Computed values

## Au₅Ta in C2/m, under biaxial strain of +3% in the (001) plane
CHGNet 0.3.0 (machine-learned potential) results
atomic volume: 19 A^3/atom

## SrPd5 in P6/mmm
r2SCAN+rVV10 results
atomic volume: 18 A^3/atom
observed: volume = 18.37 Å³/atom (diffraction)

## BeO₄Zn₃ in I-42m, under 7.5 GPa
r²SCAN results
atomic volume: 10 A^3/atom

## AsOF in Pna21, +3% uniaxial strain along [001]
rVV10 results
remark: doubtful: it relaxed to a cell whose proportions differ from the given one's by over 8%
atomic volume: 17 A^3/atom

## cyclohexasulfur (sulfur), under 0.5 GPa
vdW-DF3-opt1 results
atomic volume: 21 A^3/atom
observed: S (R-3) at ambient pressure: volume = 24.10 Å³/atom (diffraction)

## LuTaO4 in I41/a
r²SCAN results
atomic volume: 12 A^3/atom
observed: LuTaO4 (P2/c): volume = 11.92 Å³/atom (diffraction)

## Al₆AsP₃Sb₂ in P3m1
revTPSS results
atomic volume: 24 A^3/atom

## wurtzite CdSe in P63mc, -1% biaxial strain in the (10-10) plane
GGA-PBEsol results
atomic volume: 28 A^3/atom
observed: unstrained CdSe (P63mc): volume = 28.05 Å³/atom (diffraction)

## Hg3ZnSTe3 in R3m
LDA results
atomic volume: 30 A^3/atom

## ordered Ba₀.₅Ca₀.₅InAlTe₄ in P422
rSCAN results
atomic volume: 36 A^3/atom

## Cl₃Li₇O₂ in I4/mmm
MACE-MPA-0 (machine-learned potential) results
atomic volume: 13 A^3/atom

## Mg2Hg2Se3Te in R3m, +2% biaxial strain in the (11-20) plane
MACE-MPA-0 (machine-learned potential) results
atomic volume: 32 A^3/atom

## AuInZr in F-43m
r²SCAN results
atomic volume: 23 A^3/atom

## hafnium monosulfide in I4₁md
AM05 results
atomic volume: 17 A^3/atom

## tin telluride in Pnma
rVV10 results
atomic volume: 34 A^3/atom
observed: SnTe (Fm-3m): volume = 31.55 Å³/atom (diffraction)

## NbNi₂Zr₂ in Immm
HSE06 results
atomic volume: 17 A^3/atom

## Cd₄Se₅Sn in I4/mmm, +2% [110] uniaxial strain
r²SCAN results
atomic volume: 24 A^3/atom

## AuCl₃CsK₃ in Pm-3m, under biaxial strain of +3% in the (111) plane
SCAN+rVV10 results
atomic volume: 36 A^3/atom

## ordered In₀.₇₅Al₀.₂₅As in P3m1, under biaxial strain of +1.5% in the (0001) plane
r²SCAN results
atomic volume: 28 A^3/atom

## wurtzite CdS in P63mc, +2% uniaxial strain along [0001]
PET-OMat-S (machine-learned potential) results
atomic volume: 26 A^3/atom
observed: unstrained CdS (P63mc): volume = 25.12 Å³/atom (diffraction)

## PtS₄Se₂Sn₂ in C2/m
PET-OMat-S+D3(BJ) (machine-learned potential) results
atomic volume: 22 A^3/atom

## AsO₆SnV in P312
PET-OMat-S (machine-learned potential) results
remark: not the ground state
atomic volume: 11 A^3/atom

## Mg2GeSiP4 in I-4
SCAN0 results
atomic volume: 21 A^3/atom

## InGa5B2As8 in R3m
HISS+SOC results
atomic volume: 21 A^3/atom